- monoclinic Cl₂Ni₃O₁₀Se₄ (#12), point defect Ga_Se, 1/8 substitution: GGA-PBEsol (remark: not the ground state) computed max. energy gap near EF 0.371 eV, computed E_gap (HOMO-LUMO) 0.201 eV
- tetragonal Ba₂BrF₂I (#99), neutral point defect Vac_Br, 24-atom supercell: DD-r2SCANH computed max. energy gap near EF 4.254 eV, computed E_gap (HOMO-LUMO) 2.016 eV, net spin magnetic moment per cell 1 Bohr magnetons, maximum spin magnetic moment on a single atom 0.019 Bohr magnetons
- rhombohedral InSe₂Y (#160), neutral point defect Vac_Y, 28-atom supercell: AM05 computed max. energy gap near EF 0.352 eV, computed E_gap (HOMO-LUMO) 0.000 eV
- Mg2Zn4S5Te (P3): HSEsol computed max. energy gap near EF 3.240 eV, computed E_gap (HOMO-LUMO) 3.240 eV
- rhombohedral S₃TeZn₄ (#160): HSE computed max. energy gap near EF 1.103 eV, computed E_gap (HOMO-LUMO) 1.103 eV
- monoclinic BaF₅Y (#15), point defect Eu_Y, 1/4 substitution: HSE (remark: doubtful) computed max. energy gap near EF 5.378 eV
- monoclinic Pb₄Se₂SnTe₃ (#12), point defect I_Te (site 2 of 2), 1/9 substitution: DFT-LDA computed max. energy gap near EF 0.268 eV, computed E_gap (HOMO-LUMO) 0.000 eV
- pseudolyonsite (Cu₃O₈V₂): HISS (remark: not the ground state; doubtful) computed max. energy gap near EF 3.435 eV [experiment: Cu3O8V2 (phase not stated): band gap = 2.28 eV (hydrothermal synthesis with PVP)]
- orthorhombic MgN₂Si, point defect Mn_Mg, 1/8 substitution: HSE03 computed max. energy gap near EF 4.355 eV, computed E_gap (HOMO-LUMO) 4.355 eV, net spin magnetic moment per cell 5 Bohr magnetons, maximum spin magnetic moment on a single atom 4.222 Bohr magnetons [experiment: undoped MgN2Si (wurtzite-type superstructure, orthorhombic, Pna21): band gap = 5.6 eV (powder, X-ray absorption and emission spectroscopy)]
- orthorhombic AlGeO₅Y (#55): r2SCAN0 computed max. energy gap near EF 7.106 eV, computed E_gap (HOMO-LUMO) 7.106 eV
- tetragonal AlBeClNa₄O₁₂Si₄ (#82): PBEsol+D3(BJ) computed max. energy gap near EF 4.740 eV, computed E_gap (HOMO-LUMO) 4.740 eV
- cubic Ra₂Si (#225): HSE12 computed max. energy gap near EF 0.357 eV, computed E_gap (HOMO-LUMO) 0.357 eV
- orthorhombic O₂PdRa (#63): r2SCANh computed max. energy gap near EF 1.916 eV, computed E_gap (HOMO-LUMO) 1.916 eV
- tetragonal Al₂BeTe₄ (#82), neutral point defect Xeᵢ, 35-atom supercell: DSH computed max. energy gap near EF 1.683 eV, computed E_gap (HOMO-LUMO) 1.683 eV
- monoclinic Ga₂GeO₈Sc₂ (#12), neutral point defect Scᵢ, 26-atom supercell: B3PW91 computed max. energy gap near EF 1.699 eV, computed E_gap (HOMO-LUMO) 1.444 eV, net spin magnetic moment per cell 1 Bohr magnetons, maximum spin magnetic moment on a single atom 0.278 Bohr magnetons
- monoclinic O₆ScSr₂Ta (#12), point defect Nb_Ta, 1/4 substitution: HSE computed max. energy gap near EF 4.803 eV, computed E_gap (HOMO-LUMO) 4.803 eV
- orthorhombic GaN₈Sc₅Y₂ (#21): HISS computed max. energy gap near EF 1.950 eV, computed E_gap (HOMO-LUMO) 1.950 eV
- CaMg2PAs (P3m1), neutral As interstitial, 30-atom cell: DFT-LDA computed max. energy gap near EF 0.832 eV, computed E_gap (HOMO-LUMO) 0.000 eV
- rhombohedral KO₈S₂V (#148), point defect N_O (4-fold site), 1/32 substitution: HSE (remark: doubtful) computed max. energy gap near EF 2.315 eV
- CsRbAgSb (P21/m), neutral Ag interstitial, 32-atom cell: HSE (remark: doubtful: the cell, or its vacuum, may be too small for this result) computed max. energy gap near EF 1.353 eV
- tetragonal Ba₂NbO₆Tl (#87), point defect In_Tl, 1/4 substitution: HISS computed max. energy gap near EF 4.689 eV, computed E_gap (HOMO-LUMO) 4.689 eV
- chalcopyrite AlCuS₂: CAM-B3LYP computed max. energy gap near EF 6.152 eV, computed E_gap (HOMO-LUMO) 6.152 eV [experiment: band gap = 3.5 eV (chalcopyrite, direct)]
- triclinic AlN₅PSc₂Y₃ (#1), two solute atoms far from each other: r²SCAN computed max. energy gap near EF 0.904 eV, computed E_gap (HOMO-LUMO) 0.904 eV
- cubic F₆TaTl (#225), point defect Zr_Ta, 1/4 substitution: DSH (remark: doubtful: the result may owe much to the strain of another method's geometry) computed max. energy gap near EF 4.493 eV, computed E_gap (HOMO-LUMO) 1.982 eV